Calculated properties

FePtPdCu (space group F4̄3m)
functional: MACE-MPA-0 (machine-learned potential)
wavenumber of the lowest-lying optical phonon at the Brillouin zone centre (negative if imaginary): 125.6 cm⁻¹

TiNb₃Co₇Ni (space group R3m)
functional: DFT (PBEsol)
mean density of states in a window of roughly ±0.4 eV centred on E_F: 1.426 states/eV per atom

ordered Sr₀.₅Ca₀.₅Te₂ (space group P4/nbm), ε_[110] = +1.6%, uniaxial
functional: hybrid DFT (HSE06)
mean transverse normal strain: -0.236 %

Nb2SSeTe2 (space group P3m1), P3m1 order with 10% unlike pairs
functional: r²SCAN+rVV10
formation energy from the elements: -0.82 eV atom⁻¹

Ag3BiGa2Se6 (space group I-4), on the lattice of Ag3InGa2Se6
functional: DFT (PBEsol)
calculated minimum direct energy gap: 1.044 eV

CaIrSn2 (space group Cmcm)
functional: DFT (PBEsol)
calculated band-gap energy: 0.00 eV

Xe (space group P6₃/mmc), 4.5 GPa
functional: HSE06+D3
remark: without LO-TO splitting
highest optical phonon frequency at Γ: 94 cm⁻¹

CsAsCl₆ (space group F4̄3m), lattice parameters set to CsVCl₆ values
functional: WC
electron effective mass m*: 0.93 mₑ

NbPt₄Se₈Te₂ (space group P3m1)
functional: optPBE-vdW
volume per atom: 23.9 Å³ per atom

FeGa₃ (space group P4₂/mnm), ε_[100] = -0.75%, uniaxial
functional: DFT (PBEsol)
volume per atom: 15.5 Å³ per atom
experiment: unstrained FeGa3 (P42/mnm): volume 16.07 Å³/atom (diffraction)

ordered HgSe₀.₅Te₀.₅ (space group R3m)
functional: DFT (r2SCAN)
B_0: 44 GPa

MgZrCoRh (space group P-42m), on the lattice of MgZrRuRh
functional: DFT (r2SCAN)
mean distance to the closest neighbouring atom: 2.736 Å
average distance from the Co site to its 8 nearest neighbors: 2.754 Å